Calculated properties

With r2SCAN meta-GGA, we obtain for Ni3Pt2Cu in C2/m a volume of 12.5 Å3/atom.
With r2SCAN meta-GGA, we obtain for BaAg(SeO3)2 in C2/c, #15 a volume of 15.7 Å3/atom.
With r2SCAN meta-GGA, we obtain for Ti4Ir2Zn3 in C2/m a volume of 15.5 Å3/atom.
With r2SCAN meta-GGA, we obtain for Rb4PbO4 (rubidium lead oxide) in P-1, #2 a volume of 23.4 Å3/atom.
With r2SCAN meta-GGA, we obtain for B2 GdRh a volume of 20.5 Å3/atom. Measurements on it find a volume of 20.27 Å³/atom (diffraction).
With r2SCAN+U, we obtain for NiPtTaO6 (nickel platinum tantalum oxide) in P4_2nm, #102 a volume of 11.0 Å3/atom.
With r2SCAN+rVV10, we obtain for NaAcSe2 in I41/amd a volume of 30.3 Å3/atom.
Calculations on RhPt9Sn2 in P4/mmm with r2SCAN meta-GGA yield a volume of 15.9 Å3/atom.
With r2SCAN meta-GGA, we obtain for the Pt-Rh-Ga compound Pt2RhGa in P4/mmm, #123 a volume of 14.5 Å3/atom.
Calculations on TmYAg2Se4 in Cmm2 with r2SCAN meta-GGA yield a volume of 24.1 Å3/atom.
Calculations on Nb5Si4 (niobium silicide) in P4_12_12, #92 with r2SCAN meta-GGA yield a volume of 15.8 Å3/atom.
With r2SCAN meta-GGA, we obtain for Ti4Te5S in C2/m a volume of 23.6 Å3/atom.
With r2SCAN meta-GGA, we obtain for the Mn-Fe-Ga compound MnFeGa in P6_3/mmc, #194 a volume of 13.3 Å3/atom.
Calculations on YSeI in Pmmn, #59 with r2SCAN+rVV10 yield a volume of 35.1 Å3/atom.
Calculations on the Nb-Cr-Ir compound NbCrIr6 in P-6m2, #187 with r2SCAN meta-GGA yield a volume of 14.3 Å3/atom.
Calculations on HAsO3 in P21/c with r2SCAN+rVV10 yield a volume of 11.6 Å3/atom.
With r2SCAN meta-GGA, we obtain for the Ti-Ta-Nb compound Ti2Ta2Nb3 in C2/m, #12 a volume of 17.8 Å3/atom.
With r2SCAN+U+rVV10, we obtain for Cs2KCrCl6 (cesium potassium chromium chloride) in Fm-3m, #225 a volume of 29.5 Å3/atom.
Calculations on the Ba-Mg-Zn compound Ba3Mg9Zn2 in Immm, #71 with r2SCAN meta-GGA yield a volume of 30.0 Å3/atom.
Calculations on Rb2GeB4O9 in P21 with r2SCAN meta-GGA yield a volume of 13.6 Å3/atom. Experimentally, Rb2GeB4O9 (P21) has a volume of 13.58 Å³/atom (293 K, diffraction).
Calculations on the V-Pd-Zn compound VPd14Zn in P4/mmm, #123 with r2SCAN meta-GGA yield a volume of 14.7 Å3/atom.
Calculations on Ba3AcS4 (barium actinium sulfide) in Cmmm, #65 with r2SCAN+rVV10 yield a volume of 31.1 Å3/atom.
With r2SCAN meta-GGA, we obtain for the Eu-Rh-Pb compound Eu3Rh4Pb13 in Pm-3n, #223 a volume of 25.9 Å3/atom.
With r2SCAN meta-GGA, we obtain for Tb2Nb3Ge4 in Pnma a volume of 18.9 Å3/atom.